{"compound": "SnPt2Se6", "space_group": "C2/m, #12", "system": "+0.5% uniaxial strain along [010]", "method": "rev-vdW-DF2", "remark": "doubtful: the gap is so narrow that the bands may be inverted", "electron band mass [m₀]": 0.38}
{"compound": "TiMnFe2Ir2Al2", "space_group": "P-4m2, #115", "method": "WC", "electronic density of states near the Fermi level (within about 0.2 eV) [states/eV per atom]": 0.571, "spin polarization ratio near the Fermi energy [%]": 85.23, "largest local spin magnetic moment μ_spin [μ_B]": 2.810}
{"compound": "Sr4NbSb3O14", "space_group": "Cm, #8", "method": "HSE", "calculated electronic band gap [eV]": 2.3}
{"compound": "C14H16Cu2N8S4", "space_group": "P-1, #2", "system": "at 0.5 GPa", "observed": "C14H16Cu2N8S4 (P-1) at ambient pressure: volume 11.05 Å³/atom (100 K, diffraction)", "method": "r2SCAN+D3(BJ)", "mean atomic volume [Å^3/atom]": 10}
{"compound": "CuCd2GaSe4", "space_group": "Pmn21", "method": "r²SCAN", "remark": "doubtful", "imaginary part of the refractive index at 589 nm": 0.350}
{"compound": "In3As2Sb", "space_group": "P-3m1", "system": "+1.2% uniaxial strain along [0001]", "method": "HSE", "electronic density of states near the Fermi level (within about 0.2 eV) [states/eV per atom]": 0.352}
{"compound": "Na5InF8", "space_group": "R-3m, #166", "system": "started as C2/m", "method": "GGA-PBEsol", "calculated min. direct gap [eV]": 4.562}
{"compound": "SrMgLiSi2", "space_group": "P42/mmc, #131", "method": "GGA-PBEsol", "electronic density of states near the Fermi level (within about 0.2 eV) [states/eV per atom]": 0.245, "G_VRH [GPa]": 38.64, "VRH Young's modulus [GPa]": 92.10, "c11 [GPa]": 86.13, "c12 [GPa]": 32.19, "c13 [GPa]": 28.36}
{"compound": "As2NbTe3", "space_group": "P-3m1, #164", "method": "MS2", "remark": "doubtful: it includes the strain energy of another functional's geometry", "E_f [eV/atom]": 0.1}
{"compound": "Li2PbMnCl6", "space_group": "P-1, #2", "system": "spins 120° spiral", "method": "DFT-LDA", "largest local spin magnetic moment μ_spin [μ_B]": 4.326, "energy relative to the solution from a ferromagnetic initial guess [meV per Mn atom]": -6.709}
{"compound": "Cs2KSnOF5", "space_group": "I4mm, #107", "system": "-1.6% uniaxial strain along [110]", "method": "GGA-PBEsol", "calculated electronic band gap [eV]": 3.0}
{"compound": "NaCl-type CdSe", "system": "-1.5% uniaxial strain along [001]", "method": "MS2", "electronic density of states near the Fermi level (within about 0.2 eV) [states/eV per atom]": 0.216, "mean Fermi speed [10⁵ m/s]": 3.449, "elastic strain energy [meV/atom]": 1.645, "uniaxial tensile stress (negative in compression) [GPa]": -1.576}